Calculated properties

tetragonal cadmium arsenide (CdAs2) [I4_122] / DFT (PBEsol) / average volume per atom: 25 Å^3/atom
rhombohedral Sr2NH [R-3m] / PBEsol+D3 / average volume per atom: 19 Å^3/atom
tetragonal intermetallic PdGaAl [I4mm] / DFT (r2SCAN) / average volume per atom: 15 Å^3/atom
tetragonal silver mercury indium selenide (Ag3Hg2In3Se8) [P-4] / PET-MAD-S 1.6 (machine-learned potential) / average volume per atom: 28 Å^3/atom
SrCaAuAsO6 [Cm] / MACE-MPA-0 (machine-learned potential) / average volume per atom: 13 Å^3/atom
triclinic intermetallic Pt3Ag2Cu2 [P-1] / DFT (r2SCAN) / average volume per atom: 15 Å^3/atom
Ta2Ti2Mo5 [Fmm2] / DFT (PBEsol) / average volume per atom: 16 Å^3/atom
tetragonal ordered Mg0.2Cd0.8O [I-4] / SevenNet-l3i5 (machine-learned potential) / average volume per atom: 16 Å^3/atom
monoclinic intermetallic Au4Cu2Zn3 [C2/m] / hybrid DFT (HSE06) / average volume per atom: 15 Å^3/atom
LaSnO [P4/nmm] / HISS / average volume per atom: 23 Å^3/atom
orthorhombic Ga2AlPAs2 [Imm2] / PET-OMat-S (machine-learned potential) / average volume per atom: 23 Å^3/atom
monoclinic barium strontium gold oxide (Ba2SrAu3O6) [C2/m] / DFT (r2SCAN) / average volume per atom: 22 Å^3/atom
monoclinic intermetallic Pt2Ag5 [C2/m] / DFT (PBEsol) / average volume per atom: 16 Å^3/atom
TiWN [I41md] / DFT (PBEsol) / average volume per atom: 12 Å^3/atom
tetragonal cobalt chromium sulfide (Co2CrS4) [P-42m] / r2SCAN+rVV10 (remark: doubtful) / average volume per atom: 19 Å^3/atom
orthorhombic Sc4CSe2S [Cmmm] / hybrid DFT (HSE06) / average volume per atom: 18 Å^3/atom
MgHgZn2Se2S2 [Cm] / vdW-DF-C09 / average volume per atom: 24 Å^3/atom
Sc3Hf5N8 [R-3m] / DFT (r2SCAN) / average volume per atom: 11 Å^3/atom
Ca3Ga2Ge4 [C2/m] / PET-MAD-S 1.6 (machine-learned potential) / average volume per atom: 22 Å^3/atom
SrPt2ZnGe [I-4m2] / DFT (r2SCAN) / average volume per atom: 20 Å^3/atom
tetragonal intermetallic TaAuAg [P4/nmm] / PET-MAD-S 1.6 (machine-learned potential) / average volume per atom: 18 Å^3/atom
Tl2MnCl6 [Fm-3m] / PET-OMat-S (machine-learned potential) / average volume per atom: 27 Å^3/atom
monoclinic intermetallic V6Pd3Ni2Ag [C2/m] / DFT (PBEsol) / average volume per atom: 13 Å^3/atom
cubic platinum gallium germanide (PtGaGe) [F-43m] / MACE-MPA-0 (machine-learned potential) / average volume per atom: 18 Å^3/atom
monoclinic silver oxide (AgO) [C2/c] / DFT (PBEsol) (remark: doubtful: it relaxed to a cell whose proportions differ from the given one's by over 8%) / average volume per atom: 15 Å^3/atom; vs measured: volume 13.33 Å³/atom (diffraction)
monoclinic intermetallic W2Ga2Al7 [C2/m] / DFT (r2SCAN) / average volume per atom: 16 Å^3/atom
orthorhombic ruthenium boride (RuB) [Immm] / DFT (r2SCAN) / average volume per atom: 10 Å^3/atom
GaAl3N2P2 [P3m1] / PET-OMAD-S (machine-learned potential) / average volume per atom: 15 Å^3/atom
cubic Ti4Rh4As3P [P-43m] / DFT (r2SCAN) / average volume per atom: 16 Å^3/atom
monoclinic yttrium cobalt nickel telluride (Y6CoNiTe2) [Pm] / DFT (r2SCAN) / average volume per atom: 26 Å^3/atom
orthorhombic ordered Hf2Te0.5S0.5 [Amm2] / DFT (PBEsol) / average volume per atom: 21 Å^3/atom
monoclinic intermetallic Ba6Sr2Mg [Cm] / DFT (PBEsol) / average volume per atom: 52 Å^3/atom